Calculated properties

According to HSEsol, zinc-blende GaP in F-43m has a calculated band gap E$_{g}$ of 2.26 eV. When it is measured, the band gap is 2.34 eV (zinc blende, 10 K).

According to HSE06@PBE, MgZnO2 in P3m1 has a calculated band gap E$_{g}$ of 3.73 eV. In experiments on MgZnO2 (alloy, P63mc), the band gap is 4.5 eV (film).

According to r²SCAN, CdHgZn2S4 in P3m1 (+3% biaxial strain in the (0001) plane) has a calculated band gap E$_{g}$ of 1.12 eV.

At the LDA level, CdCePd in P-62m shows a calculated band gap E$_{g}$ of 0.00 eV.